HSE gives O2 Si1 V1 (R-3m) a formation energy of -1.66 eV atom⁻¹.
r2SCAN+rVV10 predicts that O4 Sn3 Zn1 (Amm2) has a unit cell dimension a of 3.872 Å, a unit cell dimension b of 7.416 Å, a c lattice constant of 9.506 Å, a mass density of 5.908 g/cm^3 and an average nearest-neighbour interatomic distance of 2.089 Å.
evGW0@r2SCAN gives Bi1 I6 In1 Rb2 (Fm-3m) a calculated band-gap energy of 1.14 eV.
r²SCAN gives Cu2 Ir4 Ti1 Zr1 (P4/mmm) (-2% biaxial strain in the (100) plane) a near-Fermi-level density of states (DOS, window half-width ≈ 0.4 eV) of 0.714 states/eV per atom, a strain energy E$_s$ of 13.25 meV/atom and an average in-plane normal stress (+ tensile, − compressive) of -7.419 GPa.
In experiments on TaN (P-62m), a = 5.191, c = 2.906 Å (ε, hexagonal) and the density is 14.1 g/cm³ (hexagonal, directly measured, not X-ray density). r²SCAN predicts that epsilon-TaN (P-62m) has a unit cell dimension a of 5.210 Å, a c lattice constant of 2.913 Å, a mass density of 14.18 g/cm^3, an average nearest-neighbour interatomic distance of 2.085 Å, a d$_{min}$(N–first shell) of 2.043 Å and a maximum first-shell N–neighbour separation r$_{max}$ of 2.168 Å.
r2SCAN+SOC predicts that VNiAs (Pnma) (+2% uniaxial strain along [100]) has a calculated band-gap energy of 0.00 eV.
r2SCAN+SOC gives Ca1 N1 Ta3 (Cmcm) a near-Fermi-level density of states (DOS, window half-width ≈ 0.2 eV) of 0.523 states/eV per atom.
HSE gives ordered Ba$_{0.25}$Ca$_{0.75}$Se (Cmmm) an average volume per atom of 28.8 Å3/atom.
GGA-PBEsol predicts that Co1 S7 Sc1 Y3 (P6$_3$) has a largest on-site spin moment of 0.802 μ_B.
DFT-LDA gives Cr1 Pt1 (Pmma) (remark: not the ground state; doubtful) a lowest ω$_{opt}$(Γ) (< 0 if imaginary) of 87.54 cm⁻¹.
GGA-PBEsol gives Au1 O3 V1 (R-3) an extinction coefficient k at 193 nm of 1.206.
rev-vdW-DF2 predicts that Cd1 O3 Sn2 (P4mm) (remark: doubtful: the gap is so narrow that the bands may be inverted) has a directional harmonic mean hole mass ⟨1/m$_h$*⟩⁻¹ of 0.800 m0.
SOGGA11 gives As2 B1 In1 (P3m1) (on the lattice of InBP2) a calculated band-gap energy of 0.00 eV.
GGA-PBEsol gives Co1 Cu1 O7 P2 (C2) (at 4 GPa) a largest on-site spin moment of 2.781 μ_B.
r²SCAN predicts that Fe1 Mn2 Sn3 (Cmmm) (remark: doubtful) has a formation energy of -0.02 eV atom⁻¹.
r²SCAN gives TlHF2 (P63/mmc) an average volume per atom of 19.4 Å3/atom.
r²SCAN gives Al2Si2O7 (Fd-3m) (on the lattice of Sc2Si2O7) an average nearest-neighbour interatomic distance of 1.856 Å and an average distance from the Al site to its 2 nearest neighbors of 2.014 Å.
Measurements on unstrained Mn1 Sb2 Sr1 (orthorhombic Pnma) find an ordered moment of 4 μB (single crystal, for Mn, 80 K, single-crystal neutron diffraction). GGA-PBEsol predicts that Mn1 Sb2 Sr1 (P4/nmm) (-0.75% biaxial strain in the (001) plane) has a largest on-site spin moment of 3.526 μ_B, a strain energy E$_s$ of 0.964 meV/atom and an average in-plane normal stress (+ tensile, − compressive) of -0.726 GPa.
rev-vdW-DF2 gives InSb4Te7 (P-3m1) (-0.8% biaxial strain in the (0001) plane) an average volume per atom of 32.0 Å3/atom.
GGA-PBEsol gives Mg1 Pt1 Zr1 (P-62m) (remark: without LO-TO splitting) a highest-frequency Γ mode without LO–TO splitting of 342 cm⁻¹.
HSE gives Cs3TbF6 (Fm-3m) a calculated band-gap energy of 4.68 eV.
r²SCAN predicts that Te1 Ti1 (P-6m2) (on the lattice of ZrTe) has an average nearest-neighbour interatomic distance of 2.928 Å and an average distance from the Ti site to its 6 nearest neighbors of 2.928 Å.
DFT-LDA predicts that Bi1 Sc1 Zr1 (I4/mmm) has a near-Fermi-level density of states (DOS, window half-width ≈ 0.2 eV) of 1.098 states/eV per atom.
r²SCAN predicts that Ge1 S4 Sc2 (C2/m) has an average volume per atom of 21.6 Å3/atom.